Simulation summary

crystal & space group & system & theory & remark & result & experiment \\
\hline
KHg2F5 & Immm & - & PET-MAD-S 1.6 (machine-learned potential) & without LO-TO splitting & top optical phonon 433 cm-1 & - \\
Sn2Cd2SSeTe2 & R3m, #160 & - & PBEsol & - & density 6.647 g/cm³; mean distance to the nearest neighbour 2.909 Å; lattice constant a 4.199 Å; lattice constant c 40.66 Å; mean distance from the Cd site to its 6 nearest neighbours 2.909 Å & - \\
tetragonal CoNi$_{4}$La$_{2}$Si$_{3}$ & P-4m2, No. 115 & - & PBEsol & - & density of states within about 0.2 eV of the Fermi level 0.909 states/eV per atom; spin polarisation near the Fermi level -22.35 %; largest spin moment on one atom 1.572 μB & - \\
tetragonal RhTiCaP$_{2}$ & I-4m2, No. 119 & - & MACE-MPA-0 (machine-learned potential) & - & elastic constant C44 45.75 GPa; Poisson's ratio (Hill average) 0.260; longitudinal speed of sound in a polycrystal 5.354 km/s; transverse speed of sound in a polycrystal 3.051 km/s; elastic Debye temperature 393.9 K & - \\
C6H5I2N & P212121 & - & rVV10 & - & volume 14 Å³/atom & volume = 14.58 Å³/atom (200 K, diffraction) \\
orthorhombic CuMnSc$_{2}$Si$_{4}$ & Amm2, No. 38 & - & SevenNet-l3i5 (machine-learned potential) & - & bulk modulus 103 GPa & - \\
hexagonal LaCmBr$_{3}$Cl$_{3}$ & P-6, No. 174 & - & r2SCAN+SOC & - & net moment 0.9 μB/atom & - \\
rhombohedral CaRb$_{2}$Se$_{2}$O$_{8}$ & R-3m, No. 166 & -1.5% biaxial strain in the (0001) plane & TASK & doubtful & hole mass (harmonic mean over directions) 4.791 m_e & - \\
PbCd2STe2 & Imm2 & +1.5% biaxial strain in the (001) plane, other dimensions held & r2SCAN & - & energy relative to the unstrained cell 3.538 meV/atom; mean in-plane stress, positive in tension 1.177 GPa & - \\
rhombohedral IrHgF$_{6}$ & R-3, No. 148 & - & SevenNet-0 (machine-learned potential) & - & energy of formation -1.4 eV/atom & - \\
rhombohedral HgNa$_{4}$P$_{2}$ & R-3m, No. 166 & +0.75% uniaxial strain along [0001] & PBEsol & doubtful & static permittivity 10 & - \\
orthorhombic VMoNb$_{2}$S$_{8}$ & Pmm2, No. 25 & - & r2SCAN+D3(BJ) & - & density 4.368 g/cm³; mean distance to the nearest neighbour 2.410 Å; lattice constant a 3.266 Å; lattice constant b 12.14 Å; lattice constant c 5.648 Å; mean distance from the Mo site to its 6 nearest neighbours 2.417 Å & - \\